Cu2InAlSe4 [Ama2, No. 40]
functional: r²SCAN
formation energy: -0.62 eV/atom

Rb2Al2Se3S [P1, No. 1], pressurized to 3 GPa
functional: HSE06
calculated band gap: 4.09 eV

Pt2Al [Pnma], +1.5% biaxial strain in the (100) plane, other dimensions held
functional: r²SCAN
mean distance to the nearest neighbour: 2.564 Å
shortest distance from Al to its first shell of neighbours: 2.563 Å
longest distance from Al to its first shell of neighbours: 2.950 Å

Au3Ag6In2 [C2/m, No. 12]
functional: rVV10
remark: doubtful: it includes the strain energy of another functional's geometry
formation energy: -0.06 eV/atom

Sn2PtS3Se3 [P3m1, No. 156]
functional: rev-vdW-DF2
volume: 22.9 Å³/atom

WMoO6, nanosheet, in-plane strain: +2%, biaxial
functional: r²SCAN
remark: doubtful
ionization energy: 9.27 eV

Sr2AsI [R-3m]
functional: r²SCAN
formation energy: -1.77 eV/atom

Ti2CoAl3 [P63/mmc]
functional: r²SCAN
density of states within about 0.4 eV of the Fermi level: 0.614 states/eV per atom
spin polarisation near the Fermi level: 5.51 %
largest spin moment on one atom: 0.783 μB

Mg2LuBiO6 [R3, No. 146]
functional: WC
hole mass (harmonic mean over directions): 2.923 m_e

Pb4SSeTe2 [Imm2, No. 44]
functional: PBEsol
formation energy: -0.41 eV/atom

Ba2CaS3 [P-3m1, No. 164]
functional: PET-OMAD-S (machine-learned potential)
volume: 28.5 Å³/atom

Zn2GeVAs4 [I-42m, No. 121], with the lattice vectors of Zn2GeSiAs4
functional: mBEEF
density of states within about 0.2 eV of the Fermi level: 0.159 states/eV per atom
spin polarisation near the Fermi level: 57.50 %
largest spin moment on one atom: 1.534 μB

CTi2 [P-3m1, No. 164], with the lattice vectors of CV2
functional: r²SCAN
bulk modulus: 290 GPa

BaInSn4 [Immm, No. 71]
functional: r2SCAN+SOC
remark: doubtful: it includes the strain energy of another functional's geometry
formation energy: -0.32 eV/atom

CdSnSeTe, nanosheet, in-plane strain: +1%, biaxial
functional: r²SCAN
remark: doubtful
electron affinity: 4.55 eV

Ta4AlSn [I422, No. 97]
functional: LDA
density of states within about 0.2 eV of the Fermi level: 0.726 states/eV per atom

Se [R-3m, No. 166]
functional: r2SCAN+D4
volume: 26.3 Å³/atom
experiment: Se (P21/c): volume 29.81 Å³/atom (299 K, diffraction)

CuSnBi [I4mm]
functional: LDA
density of states within about 0.2 eV of the Fermi level: 0.442 states/eV per atom

Mn3Ru4Zn [R-3m, No. 166]
functional: PBEsol
formation energy: 0.06 eV/atom

ZrCr6Ge6 [P6/mmm], -2.25% uniaxial strain along [0001]
functional: r²SCAN
density of states within about 0.4 eV of the Fermi level: 0.751 states/eV per atom
energy relative to the unstrained cell: 8.958 meV/atom
uniaxial stress, positive in tension: -9.311 GPa

GaBiTe2 [P-1, No. 2]
functional: LDA
calculated band gap: 0.00 eV

Ti8CoPd3 [P4/mmm, No. 123]
functional: MACE-MPA-0 (machine-learned potential)
formation energy: -0.42 eV/atom

ScAl2Ga2N5 [I-4m2, No. 119], Imm2-type order, 0% pairs of dissimilar atoms
functional: HSE06
energy relative to the Imm2 order with 40% unlike pairs: 0.652 meV/atom

Mn3FeNi12 [Im-3m, No. 229]
functional: N12
net magnetic moment: 1.16 μB/atom